Calculated properties

HSE12+SOC predicts that NbZrTi2N4 [Pmm2] (fixed HfZrTi2N4 cell) has a calculated VBM–CBM gap of 0.00 eV. DFT (LDA) predicts that LaH2I [P-3m1] has an elastic stiffness c13 of 9.21 GPa, an elastic stiffness c33 of 42.99 GPa, an elastic stiffness c44 of 8.53 GPa and a Poisson's ratio νH in the Hill approximation of 0.262. DFT (PBEsol) gives K2Ba2BiSb [P-4m2] (-2.25% (100) biaxial strain) a lowest q = 0 optical phonon frequency ν_opt (minus sign if imaginary) of 28.42 1/cm. HSE06+D3(BJ) predicts that Ba2CuZn [R3m] (remark: doubtful: differences from other cells or methods may come from unequal k-meshes, smearings or other settings; without LO-TO splitting) has a highest-frequency Γ mode without LO–TO splitting of 159 1/cm. r²SCAN+SOC gives SrMg2PtGe [I4mm] a cell volume per atom of 22.4 A^3/atom. DFT (r2SCAN) gives W4Pt [R-3m] a resistivity ρ at 300 K of 36.9 μΩ-cm. r²SCAN+D3(BJ)-ATM gives ilmenite-type ZnTiO3 [R-3] (+2.25% uniaxial strain along [0001], other dimensions held) an elastic strain energy of 4.345 meV/atom and a uniaxial stress (+ tensile, − compressive) of 5.959 GPa. DFT (LDA) gives TiCoSi [P-62m] (+1.2% axial strain in the [11-20] direction) an electronic DOS in a window of about ±0.2 eV centered on the Fermi energy of 0.759 states/eV per atom, an elastic strain energy of 1.647 meV/atom and a uniaxial stress (+ tensile, − compressive) of 3.004 GPa. PET-OMAD-S (machine-learned potential) predicts that MgZr3N [Pmmm] has a cell volume per atom of 18.5 A^3/atom. r²SCAN+D4 gives AgZn2AlO4 [I-42m] (remark: doubtful) a static dielectric constant κ of 8.8. DFT (r2SCAN) predicts that InGa2P3 [Cmc21] (+1.2% (100) biaxial strain) (remark: without LO-TO splitting) has a highest-frequency Γ mode without LO–TO splitting of 373 1/cm. PET-OMat-S (machine-learned potential) gives Pb3SnO6 [R-3] (under 3 GPa) a lowest q = 0 optical phonon frequency ν_opt (minus sign if imaginary) of 58.44 1/cm. DFT (r2SCAN) gives LaPtIn3 [I4mm] (-1% (001) biaxial strain) a lowest q = 0 optical phonon frequency ν_opt (minus sign if imaginary) of 34.20 1/cm. DFT (PBEsol) predicts that MnNi3S4 [P-43m] (-0.75% (110) biaxial strain) (remark: without LO-TO splitting) has a highest-frequency Γ mode without LO–TO splitting of 441 1/cm. DFT (PBEsol) gives Sn2CdS2Se [P3m1] an elastic stiffness c44 of 30.30 GPa, a Poisson's ratio νH in the Hill approximation of 0.327, a longitudinal sound speed in the polycrystalline material of 4.094 km/s, a speed of sound (shear waves, polycrystal) of 2.075 km/s and a Debye temperature (elastic) of 242.6 K. DFT (PBEsol) gives Y2ScRh3 [P4/mmm] a lowest q = 0 optical phonon frequency ν_opt (minus sign if imaginary) of 73.16 1/cm, a basal-plane ρe-ph at room temperature of 5.621 μΩ-cm, a c-axis electron-phonon resistivity at room temperature of 5.558 μΩ-cm, an electron-phonon coupling strength λ of 0.111 and an average distance an electron travels between collisions at room temperature of 26.53 nm. DFT (PBEsol) gives Ba4Sr2Te3S3 [Cm] a cell volume per atom of 34.8 A^3/atom. vdW-DF-cx+SOC predicts that Nb2Fe [P-3m1] has an electronic DOS in a window of about ±0.2 eV centered on the Fermi energy of 0.786 states/eV per atom. MS2 gives CsRbCdZnF6 [F-43m] a cell volume per atom of 16.0 A^3/atom. HSE12s gives MgSe [P42/mnm] a calculated VBM–CBM gap of 3.67 eV. In the lab, MgSe (zincblende, F-43m) shows a band gap of 4.0 eV. mBEEF predicts that BaCaPtAl [R3m] has a calculated VBM–CBM gap of 0.00 eV. DFT (r2SCAN) gives Ti4Co7Ni [P2/m] an electronic DOS in a window of about ±0.4 eV centered on the Fermi energy of 1.307 states/eV per atom. MS2 predicts that antiperovskite Mn3ZnN has a cell volume per atom of 12.0 A^3/atom. Measurements on Mn3ZnN (Pm-3m) find a volume of 11.88 Å³/atom (diffraction). DFT (r2SCAN) gives Cu4Si [I4/m] (+0.75% axial strain in the [001] direction) a lowest q = 0 optical phonon frequency ν_opt (minus sign if imaginary) of 131.1 1/cm.